Calculated properties

LDA (VWN) predicts that W2VN3 [C2/m] has a magnetic moment of 0.00 μ_B/atom. PBEsol gives FeCoAgPb [F-43m] (at 3 GPa) a magnetic moment of 1.06 μ_B/atom. PBE+U gives BaEuHg2S4 [Pmc21] a magnetic moment of 0.88 μ_B/atom. PBEsol predicts that GdPd3B [Pm-3m] has a magnetic moment of 1.42 μ_B/atom. PBE+U predicts that Ni2InVO6 [R3] has a magnetic moment of 0.00 μ_B/atom. PBE predicts that RhCo [P-3m1] (+0.5% uniaxial strain parallel to [11-20]) has a magnetic moment of 0.00 μ_B/atom. r2SCAN gives CrSBr [Pmmn] (ferromagnetic (010) sheets with alternating magnetization) a magnetic moment of 0.00 μ_B/atom. Experimentally, CrSBr (orthorhombic layered van der Waals, Pmmn) has a saturation moment per atom of 0.9167 μB (single crystal, in a saturating field, magnetization). HSE03 gives CsVI3 [P63/mmc] (spins ferromagnetic) a magnetic moment of 0.60 μ_B/atom. PBE predicts that Sc2MnS4 [Fd-3m] (+1.6% uniaxial strain along [001]) has a magnetic moment of 0.71 μ_B/atom. PBE predicts that Mn3Ga [Pm-3n] (remark: not the ground state; doubtful) has a magnetic moment of 0.27 μ_B/atom. Measurements on Mn3Ga (D0_22, I4/mmm) find a saturation moment per atom of 0.1 μB. r2SCAN predicts that Ni4SnO8 [R-3m] has a magnetic moment of 0.31 μ_B/atom. r2SCAN gives Ir3CoO6 [Cmmm] a magnetic moment of 0.26 μ_B/atom. r2SCAN gives Na4PdCrO5 [Cmcm] a magnetic moment of 0.18 μ_B/atom. PBEsol gives gamma-HMnO2 [P21/c] (at 16 GPa) a magnetic moment of 0.00 μ_B/atom. r2SCAN gives cubic CaRuO3 [Pm-3m] (on the lattice of SrRuO3) a magnetic moment of 0.42 μ_B/atom. PBE+U predicts that Ba5Mn5O14 [P-3m1] has a magnetic moment of 0.71 μ_B/atom. LDA+U gives TiTaO4 [Cmmm] (at 10 GPa) a magnetic moment of 0.08 μ_B/atom. r2SCAN gives Sr3V2ReO9 [C2] a magnetic moment of 0.00 μ_B/atom. PW91 predicts that HfVS4 [P-3m1] (+2% biaxial strain in the (0001) plane) has a magnetic moment of 0.18 μ_B/atom. PBE+U gives La2MnSbO7 [Imma] a magnetic moment of 0.36 μ_B/atom. PBE predicts that YFeGe3 [Cmmm] has a magnetic moment of 0.00 μ_B/atom. r2SCAN gives CaCr2F10 [C2] a magnetic moment of 0.00 μ_B/atom. PBEsol+U predicts that NaY2FeO6 [R-3] has a magnetic moment of 0.30 μ_B/atom. PBE gives alpha-MnSO4 (+1.6% uniaxial strain parallel to [010]) a magnetic moment of 0.83 μ_B/atom. r2SCAN predicts that NaCrMnO4 [Pnma] has a magnetic moment of 0.86 μ_B/atom. PBEsol predicts that Ti2Nb3CrN6 [P3m1] has a magnetic moment of 0.18 μ_B/atom. vdW-DF-C09 gives LiNbO3-type NiTiO3 a magnetic moment of 0.00 μ_B/atom. Experimentally, NiTiO3 (R-3) has a saturation moment per atom of 0.446 μB (in a saturating field, 1.5 K, pulsed-field magnetisation). LDA+U gives Cu2ZnSnO4 [P-3m1] a magnetic moment of 0.00 μ_B/atom. PBE gives Ru3Co6Cu5 [P3m1] a magnetic moment of 0.55 μ_B/atom. PBEsol predicts that HfNbTi2O8 [Cmm2] (at 5 GPa) has a magnetic moment of 0.06 μ_B/atom. PBEsol gives MnFeNi6 [Cmmm] (+3% biaxial strain in the (001) plane) a magnetic moment of 1.23 μ_B/atom. HSE06 predicts that WVSe4 [P21/c] (ferromagnetic order) has a magnetic moment of 0.30 μ_B/atom.